Calculated properties

PBEsol run on SrTiO3 (space group P21/m), under uniaxial strain of +3% in the [001] direction finished: εs = 9.9 [experiment: unstrained SrTiO3 (cubic, Pm-3m): static permittivity = 300]
PBEsol run on quartz-type GeO2, under uniaxial strain of -0.8% in the [1-100] direction finished: εs = 6.4 [experiment: unstrained GeO2 (P42/mnm): static permittivity = 14.5 (single crystal, in the basal plane, infrared reflectance)]
r²SCAN+D3(BJ)-ATM run on MgBe2ZnSeS3 (space group Cm) finished: εs = 7.8
r²SCAN+D3(BJ) run on Sr2SiGeN4 (space group I-4) finished: εs = 13.7